Calculated properties

1. WMoNi6 (space group P-6m2): MACE-MPA-0 (machine-learned potential) volume 12.0 Å³/atom
2. V-Cr compound VCr (space group P4/nmm), 2 + 2 superlattice: DFT-PBEsol volume 11.9 Å³/atom
3. HfZrTi₂N₄ (hafnium zirconium titanium nitride) (space group Cm), 1 + 1 superlattice: DFT-PBE (remark: doubtful: it includes the strain energy of another functional's geometry) heat of formation -1.71 eV per atom
4. α-MnO₄S: DFT-PBE unit cell dimension a 5.337 angstrom, cell length b 8.200 angstrom, lattice constant c 6.947 angstrom, mass density 3.299 g/cm3, average distance from each atom to its closest neighbor 1.594 angstrom, mean interatomic distance between manganese and its 6 nearest neighbouring atoms 2.221 angstrom; vs measured: a = 5.267, b = 8.046, c = 6.848 Å (diffraction, on the paper's own axes), density = 3.47 g/cm³ (α, X-ray density, from lattice constants)
5. FeB (space group Cmcm): PET-OMat-S (machine-learned potential) volume 8.0 Å³/atom; vs measured: FeB (Pnma): volume = 8.23 Å³/atom (300 K, diffraction)
6. Mn-Rh-Co compound Mn₂RhCo (space group Fm3̄m): PET-OMat-S (machine-learned potential) heat of formation -0.10 eV per atom
7. α-Ge: DFT-PBEsol K0 68 GPa; vs measured: bulk modulus = 76 GPa (isotropic aggregate from single-crystal data)
8. MoTe₂ (molybdenum telluride), freestanding sheet, two layers, turned 180°, Te over a hollow: DFT-HSE06 electron affinity 3.67 eV
9. Hf2Zr2CN3 (space group C2/m), 2 + 2 superlattice: DFT-PBEsol DOS near EF (about ±0.4 eV) 0.276 states/eV per atom
10. SSeSi, freestanding sheet, two layers, turned 180°, Se over Si: PET-OMAD-S+D3(BJ) (machine-learned potential) bilayer E_bind per unit area 0.520 J/m2
11. InGaTe₂ (indium gallium telluride), freestanding sheet, two layers, parallel, Te over a hollow: r2SCAN+D3(BJ) bilayer E_bind per unit area 0.235 J/m2
12. Ti4AlGaC2 (space group P-3m1), 2 + 2 superlattice: PET-OMAD-S (machine-learned potential) volume 13.5 Å³/atom